At the GFN1-xTB (tight binding) level, 8H-SiC (P6_3mc) ([0001] axis strained uniaxially by -1.5%) shows a mean atomic volume of 11.2 A^3/atom. Measurements on unstrained SiC (8-layer polytype, P63mc) find a volume of 10.34 Å³/atom (diffraction). At the DFT (LDA) level, MnAl2 (P4/mmm) shows a mean atomic volume of 15.0 A^3/atom. According to r2SCAN+SOC, Y2CuAgSn (Amm2) has a mean atomic volume of 22.5 A^3/atom. According to DFT-PBEsol, α-CdSO4 has a mean atomic volume of 12.3 A^3/atom. When CdSO4 (Pmn21) is measured, the volume is 12.12 Å³/atom (diffraction).